crystal  space group  system  theory  volume [Å³/atom]  expt.
monoclinic Ga₂Pt₃Sb₂  C2/m  -  GGA-PBE  20.4  -
monoclinic ordered Sn₁.₅Si₁.₅N₄  Pm  -  GGA-PBEsol  13.2  -
W2SSe3  P3m1  -  SevenNet-l3i5+D3(BJ) (machine-learned potential)  19.3  -
tetragonal ordered Mg₀.₂₅Zn₀.₇₅O  P4̄m2  [110] axis strained uniaxially by +1.5%  r²SCAN+rVV10  11.7  -
L10 FeNi  P4/mmm  -  MACE-MPA-0 (machine-learned potential)  11.4  volume 11.49 Å³/atom (diffraction)
rhombohedral HfSnO₃  R3̄  -  rev-vdW-DF2  17.2  -
trigonal Hg₆S₂Se₃Te  P3m1  -  MACE-MPA-0 (machine-learned potential)  30.8  -
WC-type molybdenum mononitride  -  -  GGA-PBE  10.2  MoN (P63mc): volume 10.01 Å³/atom (diffraction)
HfWN2  P-6m2  -  CHGNet 0.3.0 (machine-learned potential)  11.1  -
monoclinic HfZrPbSrO₆  Pm  -  SevenNet-l3i5 (machine-learned potential)  14.7  -
trigonal ordered MgS₀.₅Se₀.₅  P3m1  -  GGA-PBE  24.9  -
orthorhombic ordered Ta₀.₅Nb₀.₅O₂  Cmmm  under an applied pressure of 5 GPa  MACE-MPA-0 (machine-learned potential)  11.9  -
trigonal MgY₂Se₄  P3m1  under an applied pressure of 1.5 GPa  GGA-PBEsol  31.1  -
tetragonal indium metal (In)  I4/mmm  -  GGA-PBEsol  25.6  volume 25.49 Å³/atom (diffraction)
Zn5HgSe2Te4  P3m1  -  GGA-PBE  28.7  -
hexagonal HgPbSe₂  P6̄m2  -  DFT-LDA  32.0  -
monoclinic Co₃PtPd₂O₆  C2/m  under an applied pressure of 5 GPa  GGA-PBE  10.3  -
tetragonal ScGeSbTe₄  I4̄m2  -  GGA-PBE  31.4  -
trigonal Ge₅Si₂C  P3m1  ε_biax = -0.5% in the (0001) plane  PET-OMat-S (machine-learned potential)  19.7  -
Ba3Ca3AlBiO2  P-4m2  -  SevenNet-0 (machine-learned potential)  28.7  -
stannite copper zinc tin selenide  -  ε_biax = +1.5% in the (001) plane  MACE-MPA-0 (machine-learned potential)  24.2  unstrained Cu2ZnSnSe4 (I-42m): volume 22.93 Å³/atom (diffraction)
tetragonal Fe₂CuF₆  P4₂/mnm  -  PBE+U  12.4  -
orthorhombic In₄NP₃  Amm2  -  PET-OMAD-S (machine-learned potential)  22.7  -
rhombohedral NbTaNa₂O₆  R3̄  -  SevenNet-0 (machine-learned potential)  12.3  -